Within r2SCAN-L, Ag$_{2}$SrTe$_{2}$ [#164] is found to have a cell volume per atom of 29.7 Å^3/atom. Al$_{6}$As$_{5}$Sb [#6] was studied in MACE-MPA-0+D3(BJ) (machine-learned potential), where its cell volume per atom equals 23.5 Å^3/atom. Within r2SCAN meta-GGA, PbCdNaSb [#216] is found to have a cell volume per atom of 28.4 Å^3/atom. Within r2SCAN meta-GGA, Cu$_{2}$Sr$_{2}$O$_{5}$ [#55] is found to have a cell volume per atom of 12.3 Å^3/atom. Within HSE06 hybrid DFT, Al$_{6}$Si$_{5}$ [#167] (at 15 GPa) is found to have a cell volume per atom of 16.6 Å^3/atom. Within r2SCAN meta-GGA, Sr$_{4}$Se$_{3}$ [#166] is found to have a cell volume per atom of 34.9 Å^3/atom. Within r2SCAN meta-GGA, CoSc$_{2}$Lu$_{4}$O$_{12}$ [#1] is found to have a cell volume per atom of 11.8 Å^3/atom. AlAg$_{4}$Sc$_{5}$ [#123] was studied in r2SCAN+D3(BJ), where its cell volume per atom equals 19.4 Å^3/atom. Al$_{3}$CuCo$_{4}$ [#166] was studied in DFT (PBEsol), where its cell volume per atom equals 11.1 Å^3/atom. CO2 [P42/mnm] (started as P42/mnm) was studied in HSE06+D3, where its cell volume per atom equals 15.1 Å^3/atom. Experimentally, CO2 (Pa-3) has a volume of 14.82 Å³/atom (150 K, diffraction). ordered Sr$_{1.5}$Ca$_{1.5}$Ge$_{5}$ [#5] was studied in PET-OMat-S (machine-learned potential), where its cell volume per atom equals 24.8 Å^3/atom. Within DFT (PBEsol), Pt$_{7}$Fe$_{2}$ [#162] (+1% uniaxial strain along [0001]) is found to have a cell volume per atom of 14.5 Å^3/atom.